SiGeO4 (space group P1), P1 order with 50% unlike pairs by SevenNet-l3i5+D3(BJ) (machine-learned potential) => energy relative to the ordered P21 structure -14.20 meV per atom
Ni4N (space group P-43m), +2% biaxial strain in the (001) plane by PET-MAD-S 1.6 (machine-learned potential) => volume 11 Å^3/atom
tetragonal ZrAl2BaO6 (space group P4/mmm) by PET-OMat-S (machine-learned potential) => lowest ω_opt(Γ) (< 0 if imaginary) -255.7 1/cm
tetragonal Pb2Ru2Th (space group I4/mmm) by PBEsol => volume 22 Å^3/atom
Ge2CO2, sheet, +3% biaxial strain in its plane by PBE+D3(BJ) => E_vac − E_CBM 5.9 eV
orthorhombic SnGaAg6 (space group Pmm2) by PBEsol => lattice constant a 4.683 Å, cell length b 5.850 Å, c 5.046 Å, mass per unit volume 10.04 g/cm³, average nearest-neighbor distance ⟨dNN⟩ 2.861 Å, shortest Sn–X distance (X in the first shell) 2.903 Å
tetragonal ordered CdS0.5Se0.5 (space group P4/mmm), +0.8% strain applied along the [001] axis by PBEsol => strain energy 0.361 meV per atom, applied uniaxial stress (σ > 0 for tension) 0.859 GPa
SiGe (space group Cm) by r2SCAN (remark: without LO-TO splitting) => ω_max(Γ) 486 1/cm; vs experimental value: Si0.5Ge0.5 (diamond-type random alloy, Fd-3m): highest zone-centre phonon = 490 cm⁻¹ (film, 300 K, Raman scattering)
hexagonal MoSeTe (space group P63mc), ε_biax = +1.5% in the (0001) plane, all other strains zero by PBE => computed min. direct gap 1.100 eV
trigonal Al6Ni2Ru (space group P-3m1) by PBEsol => DOS near EF (about ±0.2 eV) 0.494 states/eV per atom
tetragonal Ga3As2Sb (space group I-4m2) by PET-OMat-S (machine-learned potential) => elastic stiffness coefficient c44 42.90 GPa, ν_VRH 0.241, empirical-model Hv 5.018 GPa, polycrystalline longitudinal sound velocity 4.349 km/s, vt (polycrystal) 2.540 km/s, Debye temperature from elastic wave velocities 283.7 K
rhombohedral FeV3Zr2 (space group R-3m) by PBEsol => volume 15 Å^3/atom